DFT results

[hybrid DFT (HSE06)] CdBa2O3 [C2/c, No. 15]: calculated electronic band gap = 3.48 eV
[hybrid DFT (HSE06)] rock salt ScS, under uniaxial strain of -2.25% in the [001] direction: average volume per atom = 17.1 A^3/atom [measured: unstrained ScS (Fm-3m): volume 17.23 Å³/atom (diffraction)]
[DFT (PBEsol)] TaMoW6 [P4/mmm]: ΔHf = -0.06 eV/atom
[DFT (r2SCAN)] Sc2AgAsSe2 [I-4m2, No. 119], under uniaxial strain of +3% in the [100] direction: calculated lowest direct bandgap = 1.794 eV
[DFT (r2SCAN)] PbSn5Si4Ge2 [P1, No. 1]: average volume per atom = 27.9 A^3/atom
[MS1] SnGeO2 [P4mm, No. 99]: calculated electronic band gap = 0.98 eV
[DFT (r2SCAN)] PdLaMgSi2 [I-4m2, No. 119]: average volume per atom = 19.3 A^3/atom
[MACE-MPA-0 (machine-learned potential)] PbZn3SSe3 [P3m1]: second-order elastic constant C11 = 73.47 GPa, second-order elastic constant C12 = 35.03 GPa, second-order elastic constant C13 = 26.67 GPa, second-order elastic constant C33 = 88.20 GPa, second-order elastic constant C44 = -25.04 GPa
[r2SCAN+D3(BJ)] ZrAuCl6 [P-1]: average volume per atom = 25.1 A^3/atom
[HISS] Sn3CSi2 [Imm2, No. 44]: calculated electronic band gap = 0.00 eV
[AM05] Cs2H2FCl3 [Fmm2, No. 42], under uniaxial strain of +1.2% in the [100] direction: average volume per atom = 29.4 A^3/atom
[N12] K2O [P42/mnm, No. 136] (remark: doubtful): average ε∞ = 3.434, orientationally averaged refractive index in the long-wavelength limit = 1.853